Cu2InGaO4 (space group P-3m1) | PBE | cell length a: 3.186 Å | c: 11.64 Å
HfZrN2 (space group P4/nmm), O substituting for N (next to 5 Hf and 1 Zr), 1 in 16 | PBEsol | cell length a: 3.201 Å | c: 9.053 Å | average bond length at the dopant site (6 nearest neighbors): 2.343 Å | change in average atomic volume: 0.163 %
delta′-niobium nitride, C-for-N substitution (CN), substituted fraction x = 1/18 | PBE | cell length a: 2.989 Å | c: 5.553 Å | average bond length at the dopant site (6 nearest neighbors): 2.204 Å | change in average atomic volume: 0.191 %
InGaMgO4 (space group R3m) | PBEsol | cell length a: 3.345 Å | c: 25.30 Å | theoretical density: 5.542 g/cm^3 | mean nearest-neighbour (NN) spacing: 1.988 Å | minimum distance between any two atoms: 1.928 Å
chalcopyrite BeGeAs2 | PBE | cell length a: 5.447 Å | c: 10.96 Å | theoretical density: 4.728 g/cm^3 | mean nearest-neighbour (NN) spacing: 2.317 Å | average nearest-neighbor distance around Ge (CN = 4): 2.469 Å
ZrPtSi (space group Pnma) | PBE | cell length a: 6.651 Å | unit-cell edge length b: 3.924 Å | c: 7.607 Å [measured: a = 6.597, b = 3.902, c = 7.539 Å (quoted from experiment, on the paper's own axes)]
Li2PtH4 (space group I4/mmm), Cu substituting for Pt, 1 in 4 | PBEsol | cell length a: 4.719 Å | c: 5.651 Å | average bond length at the dopant site (4 nearest neighbors): 1.559 Å | change in average atomic volume: -2.780 %
MgCdZn2O4 (space group Pm, monoclinic), B substituting for Zn (site 2 of 2), substituted fraction x = 1/8 | PBEsol | cell length a: 5.337 Å | unit-cell edge length b: 3.253 Å | c: 5.686 Å | average bond length at the dopant site (4 nearest neighbors): 1.524 Å | change in average atomic volume: -3.453 %
In8Te3Se3S2 (space group P3m1), Si substituting for In (site 4 of 8), 4.17% Si | PBE+D3(BJ) | cell length a: 4.094 Å | c: 33.40 Å | average bond length at the dopant site (4 nearest neighbors): 2.421 Å | change in average atomic volume: -0.577 %
rock-salt scandium monosulfide (space group Fm-3m) | PBE | cell length a: 5.222 Å [measured: a = 5.19 Å (NaCl type, 298 K)]
In5P4As (space group Cm) | PBEsol | cell length a: 7.250 Å | unit-cell edge length b: 4.186 Å | c: 17.26 Å
TlAlSSe (space group R3m) | PBEsol | cell length a: 3.653 Å | c: 22.57 Å | theoretical density: 6.540 g/cm^3 | mean nearest-neighbour (NN) spacing: 2.667 Å | minimum distance between any two atoms: 2.459 Å
B1 lead sulfide | PBEsol | cell length a: 5.902 Å | theoretical density: 7.731 g/cm^3 | mean nearest-neighbour (NN) spacing: 2.951 Å | minimum distance between any two atoms: 2.951 Å [measured: a = 5.936 Å (halite, 298 K), density 7.6 g/cm³ (galena)]
Co3NiSi8 (space group Pm-3m), Ag substituting for Ni, 1 in 4 | r2SCAN | cell length a: 5.355 Å | average bond length at the dopant site (8 nearest neighbors): 2.504 Å | change in average atomic volume: 1.845 %
GeSSe (space group P3m1), P-for-Se substitution (PSe), substituted fraction x = 1/9 | PBE+D3(BJ) | cell length a: 3.465 Å | c: 5.932 Å | average bond length at the dopant site (3 nearest neighbors): 2.449 Å | change in average atomic volume: -0.810 %
TaNbAsP (space group Pc) | r2SCAN | cell length a: 4.796 Å | unit-cell edge length b: 4.803 Å | c: 6.261 Å | theoretical density: 9.468 g/cm^3 | mean nearest-neighbour (NN) spacing: 2.560 Å | angle between the a and c axes of the conventional cell: 112.5 °
Ge3Si5 (space group R3m), As-for-Ge substitution (AsGe) (site 3 of 3), substituted fraction x = 1/12 | PBEsol | cell length a: 3.913 Å | c: 38.07 Å | average bond length at the dopant site (4 nearest neighbors): 2.440 Å | change in average atomic volume: -0.314 %
Ge6SiC (space group P3m1), Ga-for-Ge substitution (GaGe) (site 3 of 6), substituted fraction x = 1/24 | PBEsol | cell length a: 3.787 Å | c: 12.62 Å | average bond length at the dopant site (4 nearest neighbors): 2.375 Å | change in average atomic volume: -0.284 %
wurtzite cadmium oxide, Al-for-Cd substitution (AlCd), -1% biaxial strain in the (0001) plane, 1/18 doping | PBEsol | cell length a: 3.601 Å | c: 5.670 Å | average bond length at the dopant site (4 nearest neighbors): 1.810 Å | change in average atomic volume: -1.923 %
rhombohedral aluminum carbide, Cd-for-Al substitution (CdAl) (site 2 of 2), substituted fraction x = 1/16 | r2SCAN | cell length a: 3.351 Å | c: 25.35 Å | average bond length at the dopant site (4 nearest neighbors): 2.313 Å | change in average atomic volume: 2.715 %
LiGdOS (space group P4/nmm), under -0.5% of biaxial strain in the (001) plane (on the ordered crystal's own axes) | PBE | cell length a: 3.860 Å | c: 8.653 Å
Cd2HgSTe2 (space group P3m1), Bi-for-Te substitution (BiTe) (next to 1 Cd and 3 Hg), substituted fraction x = 1/8 | r2SCAN | cell length a: 4.458 Å | c: 11.12 Å | average bond length at the dopant site (4 nearest neighbors): 2.826 Å | change in average atomic volume: -0.137 %
InAl2As3 (space group I-4m2) | PBEsol | cell length a: 4.105 Å | c: 17.43 Å | theoretical density: 4.450 g/cm^3 | mean nearest-neighbour (NN) spacing: 2.490 Å | average nearest-neighbor distance around Al (CN = 4): 2.471 Å
Ga2In3As5 (space group R3m) | r2SCAN | cell length a: 4.198 Å | c: 51.51 Å | theoretical density: 5.441 g/cm^3 | mean nearest-neighbour (NN) spacing: 2.529 Å | minimum distance between any two atoms: 2.449 Å